Within DFT-PBEsol, tetragonal HfZr2NiRu2 [I4mm] is found to have a volume of 16 Å³/atom.

cubic Ti3PbB [Pm-3m] was studied in PET-OMat-S (machine-learned potential), where its volume equals 16 Å³/atom.

Within AM05, tetragonal SiTiN2O [I4mm] is found to have a volume of 12 Å³/atom.

Within HSEsol, LaHf3 [P-6m2] is found to have a volume of 25 Å³/atom.

Within DFT-PBEsol, NiAs-type IrSn [P6_3/mmc] (6 GPa) is found to have a volume of 19 Å³/atom. In the lab, IrSn (P63/mmc) at ambient pressure shows a volume of 19.05 Å³/atom (diffraction).

Within DFT-r2SCAN, rhombohedral Ir3Au [R-3m] is found to have a volume of 15 Å³/atom.

Within SCAN+rVV10, tetragonal ordered MgS0.4Te0.6 [I-4m2] is found to have a volume of 28 Å³/atom.

monoclinic Cu2MgSiO4 [C2/m] was studied in PBEsol+D3(BJ), where its volume equals 10 Å³/atom.

Within DFT (LDA), hexagonal ZrAuIn [P6_3mc] is found to have a volume of 20 Å³/atom.

tetragonal K2PtH4 [I4/mmm] was studied in DFT-r2SCAN, where its volume equals 18 Å³/atom.

MnCo2Al4 [R-3m] was studied in MACE-MPA-0 (machine-learned potential) (remark: not the ground state), where its volume equals 13 Å³/atom.

Within vdW-DF2, CuAu-type CuInS2 is found to have a volume of 24 Å³/atom. Measurements on CuInS2 (I-42d) find a volume of 21.22 Å³/atom (diffraction).

Within DFT-HSE06, rhombohedral In3Al2Sb2As3 [R3m] (under uniaxial strain of -2% in the [1-100] direction) is found to have a volume of 28 Å³/atom.

monoclinic AlGa3P2Sb2 [Pm] was studied in PET-MAD-S 1.6 (machine-learned potential), where its volume equals 24 Å³/atom.

Within MACE-MPA-0 (machine-learned potential), CsSnI3 [I4/mcm] is found to have a volume of 49 Å³/atom. When CsSnI3 (Pnma) is measured, the volume is 43.59 Å³/atom (300 K, diffraction).

TaNbPd4 [Pmmm] was studied in DFT-r2SCAN, where its volume equals 16 Å³/atom.

orthorhombic ZnGaNO [Pmc2_1] was studied in DFT-PBEsol, where its volume equals 12 Å³/atom.

β-Sn (under uniaxial strain of -1.2% in the [100] direction) was studied in GFN1-xTB (tight binding) (remark: doubtful), where its volume equals 23 Å³/atom. In the lab, unstrained Sn (I41/amd) shows a volume of 27.06 Å³/atom (298 K, diffraction).

monoclinic Ba2Ca2Au4As3P [Cm] (3 GPa) was studied in DFT-PBEsol, where its volume equals 23 Å³/atom.

cubic MgCuNiAl [F-43m] was studied in LAK, where its volume equals 14 Å³/atom.

orthorhombic GeS2 [Fdd2] (under uniaxial strain of -1.6% in the [010] direction) was studied in DFT-HSE06, where its volume equals 28 Å³/atom. As measured, unstrained GeS2 (Fdd2) has a volume of 24.82 Å³/atom (diffraction).

Within DFT-r2SCAN, Y3PdAg2 [P4/mmm] is found to have a volume of 23 Å³/atom.

Within DFT-HSE06, monoclinic CuPb2As3 [Cc] (+1.5% (010) biaxial strain) is found to have a volume of 28 Å³/atom.

Within r2SCAN+rVV10, inverse perovskite Sr3PbO (+2% (110) biaxial strain) is found to have a volume of 28 Å³/atom. In the lab, unstrained Sr3PbO (Pm-3m) shows a volume of 27.32 Å³/atom (diffraction).